Calculated properties

We ran PET-OMAD-S+D3(BJ) (machine-learned potential) on tetragonal ordered Ga0.2Al0.8Sb (I-4, #82) and found that its VRH shear modulus G is 29.25 GPa, its E_VRH is 74.68 GPa, its elastic tensor component C11 is 88.25 GPa, its elastic tensor component C12 is 36.01 GPa, its elastic tensor component C13 is 42.86 GPa and its elastic tensor component C33 is 81.81 GPa.
We ran DFT (PBEsol) on rock-salt RbF (Fm-3m) and found that its Poisson's ratio (Hill) is 0.287, its longitudinal sound speed in the polycrystalline material is 3.507 km/s, its transverse sound velocity vt of the polycrystalline aggregate is 1.918 km/s and its Debye temperature from elastic wave velocities is 227.1 K. Experimentally, it has a Poisson's ratio of 0.276 (298.15 K), a longitudinal speed of sound of 3.42 km/s (rock salt, polycrystal), a transverse speed of sound of 1.82 km/s (rock salt, polycrystal) and a Debye temperature of 221 K (rocksalt, calorimetric, low-temperature limit).
We ran DFT (PBEsol) on orthorhombic FeOF (Pmn21, #31) (biaxial ε∥ = -3.6%, (001) plane) and found that its volume is 10.4 Å³ per atom.
When Cr3GaP (P-421m) is calculated with PET-OMat-S (machine-learned potential), the ΔEf is 0.12 eV per atom.
We ran optB88-vdW on monoclinic ordered Si0.5Ge0.5 (Cm, #8) (remark: doubtful: it includes the strain energy of another functional's geometry) and found that its energy relative to the ordered Pmma structure is 0.899 meV per atom.
When tetragonal ordered HgS0.5Te0.5 (P-4m2, #115) (biaxial ε∥ = +1%, (001) plane) is calculated with Stillinger-Weber (force field), the volume is 29.3 Å³ per atom.
When cubic Ag2AuBi (F-43m, #216) is calculated with DFT (r2SCAN), the volume is 20.7 Å³ per atom.
We ran MS2 on hexagonal BiSb (P63/mmc, #194) and found that its mean density of states in a window of roughly ±0.2 eV centred on EF is 0.454 states/eV per atom, its average Fermi velocity is 7.604 10⁵ m/s and its total energy with respect to the P2/m structure is 63.50 meV per atom.